First-principles data

## Sr2Ni2GaGe (P4mm)
r2SCAN meta-GGA results
lowest zone-center optical phonon frequency (negative if imaginary): 37.88 1/cm

## Zr₃GeO₈ (No. 121), +0.75% [001]/[110] shear strain
GGA-PBEsol results
ε(0): 24.5

## CsLaSe2 (R-3m)
HSE03 results
computed energy gap: 2.74 eV

## Cs4Br3I (Cmmm)
LC-ωPBE results
Debye temperature from elastic constants: 104.3 K

## SnPtS₂Se₂ (No. 12), -0.8% axial strain in the [001] direction
rVV10 results
lowest zone-center optical phonon frequency (negative if imaginary): 78.28 1/cm

## cubic boron phosphide, -3% biaxial strain parallel to (110)
r2SCAN meta-GGA results
cell volume per atom: 11.0 Å^3/atom
measured: unstrained BP (F-43m): volume 11.68 Å³/atom (diffraction)

## Ba₂GaSbO₆ (No. 225)
DFT-LDA results
harmonic average of the effective mass of holes over crystal directions: 0.938 mₑ
isotropic shear modulus μ (Hill approximation): 108.6 GPa
E_VRH: 269.6 GPa
C11: 292.5 GPa
C12: 114.1 GPa

## Lu2Cl3I3 (P-6)
PET-MAD-S 1.6 (machine-learned potential) results
formation energy per atom: -2.05 eV/atom

## Bi₅SbWO₁₂ (No. 1)
CHGNet 0.3.0 (machine-learned potential) results
cell volume per atom: 15.9 Å^3/atom

## Ga5P3Sb2 (R3m)
PET-OMat-S (machine-learned potential) results
remark: without LO-TO splitting
maximum zone-center phonon frequency (no LO-TO splitting): 347 1/cm

## K₂AcLaSe₄ (No. 10)
DD-r2SCANH results
computed energy gap: 3.88 eV

## SrPt₃Zn₂ (No. 191)
SevenNet-0 (machine-learned potential) results
cell volume per atom: 18.7 Å^3/atom

## Ba₄SnGe₃O₁₂ (No. 1)
HSE06 hybrid DFT results
formation energy per atom: -2.29 eV/atom

## SrMgPd₂ (No. 166)
r2SCAN meta-GGA results
bulk resistivity at room temperature: 10.3 μΩ·cm

## SrPbAlNbO₆ (No. 216)
OFR2 results
remark: doubtful: the cell and its end members may not have kept one structure
energy relative to the composition-weighted average of Sr₂AlNbO₆ and Pb₂AlNbO₆ in their Fm-3m forms: -0.832 meV atom⁻¹

## SrRuO3 (I4/mcm), +2% uniaxial strain along [001], other dimensions held
GGA-PBEsol results
lowest zone-center optical phonon frequency (negative if imaginary): -72.74 1/cm

## Sr₂GaAl (No. 160)
HSE06+D3(BJ) results
cell volume per atom: 33.6 Å^3/atom

## KAg2PSe4 (I-42m), on the lattice of KAg2PS4
GGA-PBEsol results
lowest zone-center optical phonon frequency (negative if imaginary): -59.71 1/cm

## NaInSnF₆ (No. 149)
r2SCAN meta-GGA results
cell volume per atom: 18.0 Å^3/atom

## In₂BNP₂ (No. 8), -0.75% axial strain in the [001] direction
HISS results
cell volume per atom: 16.6 Å^3/atom

## Al₂PAs (No. 166), +0.8% biaxial strain parallel to (0001)
GGA-PBEsol results
cell volume per atom: 17.1 Å^3/atom

## orthorhombic tungsten trioxide (No. 60), pressurized to 3 GPa
GGA-PBEsol results
cell volume per atom: 12.8 Å^3/atom
measured: WO3 (P21/c) at ambient pressure: volume 13.22 Å³/atom (diffraction)

## BaCaLi2P2 (P-3m1)
r2SCAN+D3(BJ) results
remark: doubtful: it includes the strain energy of another functional's geometry
formation energy per atom: -1.17 eV/atom

## B11 TiCu, -2.4% biaxial strain parallel to (100)
optB88-vdW results
cell volume per atom: 14.0 Å^3/atom
measured: unstrained TiCu (P4/nmm): volume 14.22 Å³/atom (diffraction)

## HfZr4WN6 (P3m1)
r2SCAN meta-GGA results
remark: doubtful
bulk resistivity at room temperature: 92.0 μΩ·cm

## In₃BAsSb₃ (No. 160)
r2SCAN meta-GGA results
cell volume per atom: 29.2 Å^3/atom

## Sr₃CaRu₄P₄ (No. 107)
optB88-vdW results
near-Fermi-level density of states (DOS, window half-width ≈ 0.4 eV): 0.565 states/eV per atom

## HfAgPtPd (No. 47)
HSE06 hybrid DFT results
computed energy gap: 0.00 eV

## SrRh2P2 (I4/mmm)
PET-OMAD-S (machine-learned potential) results
C44: 20.99 GPa
Poisson's ratio (Hill): 0.305
polycrystalline longitudinal elastic wave velocity vl: 4.456 km s⁻¹
polycrystalline shear wave velocity: 2.358 km s⁻¹
Debye temperature from elastic constants: 299.9 K

## orthorhombic perovskite potassium niobate, +2.4% (001) biaxial strain, out-of-plane dimension fixed
HSE06 hybrid DFT results
computed energy gap: 3.49 eV

## CsAlSi (P-6m2)
GGA-PBEsol results
cell volume per atom: 31.7 Å^3/atom

## Na₂HgSiSe₄ (No. 121)
HSE06 hybrid DFT results
cell volume per atom: 28.3 Å^3/atom